Computed values

r2SCAN run on NiRu5Ge3Si3 (space group Imm2, #44), +2.4% uniaxial strain along [010] finished: computed band gap = 0.0 eV
SevenNet-0 (machine-learned potential) run on Mg2GeSiO6 (space group R3), -2% biaxial strain in the (0001) plane finished: volume = 9 Å³ per atom
PBE run on ordered Ta0.5Nb0.5N (space group P-6m2, #187), -1% uniaxial strain along [0001] finished: mean transverse strain = 0.174 %
PBEsol run on lithium manganese fluoride Li2MnF5 (space group C2/c, #15), +2% uniaxial strain along [010], other dimensions held (remark: not the ground state) finished: computed band gap = 0.8 eV
PBEsol run on A15 Ta3Ge finished: bulk modulus = 204 GPa
PBE run on Ta2W3C2N3 (space group P3m1), -0.5% biaxial strain in the (0001) plane finished: density of states within about 0.2 eV of the Fermi level = 0.182 states/eV per atom, energy relative to the unstrained cell = 1.376 meV/atom, mean in-plane stress, positive in tension = -4.131 GPa
LDA run on niobium tungsten sulfide NbWS4 (space group Cm, #8), -1% biaxial strain in the (100) plane finished: density of states within about 0.2 eV of the Fermi level = 0.459 states/eV per atom
PBE run on PbHfO3 (lead hafnate) (space group I4/m, #87) finished: hole mass (harmonic mean over directions) = 1.117 m_e
LDA run on tungsten vanadium nitride W4VN5 (space group I4/m, #87), at 4.5 GPa (remark: doubtful) finished: density of states within about 0.2 eV of the Fermi level = 0.569 states/eV per atom, largest spin moment on one atom = 1.552 μB
PBE run on Sb (antimony) (space group Pm-3m, #221), at 1.5 GPa finished: lattice constant a = 3.081 Å, density = 6.912 g/cm³, mean distance to the nearest neighbour = 3.081 Å, shortest distance from Sb to its first shell of neighbours = 3.081 Å, longest distance from Sb to its first shell of neighbours = 3.081 Å, change in volume = -2.469 %; vs experimental value: Sb (Pm-3m) at ambient pressure: a = 3.16 Å (diffraction); Sb (R-3m) at ambient pressure: density = 6.7 g/cm³ (cast)
PBE+D3(BJ) run on SnCaRb2IBr5 (space group Pmmm, #47) finished: hole mass (harmonic mean over directions) = 0.142 m_e
PET-OMAD-S (machine-learned potential) run on tantalum titanium silicide TaTiSi2 (space group Cmmm, #65), -0.8% biaxial strain in the (010) plane finished: volume = 15 Å³ per atom
r2SCAN run on lanthanum yttrium oxide La4Y2O9 (space group C2/m, #12), -2.25% biaxial strain in the (001) plane finished: volume = 15 Å³ per atom
PBEsol run on Sn2Si3C2Ge3 (space group R3m), +2.4% biaxial strain in the (0001) plane finished: strain normal to the (0001) plane = -0.992 %
r2SCAN run on ordered YIn1.5Al0.5N3 (space group Cm, #8), on the lattice of Y2Sc3AlN6 finished: mean distance to the nearest neighbour = 2.218 Å, mean distance from the In site to its 6 nearest neighbours = 2.337 Å
PBE+D3(BJ) run on CdSnO2 (space group P4mm) finished: electron effective mass = 0.36 electron masses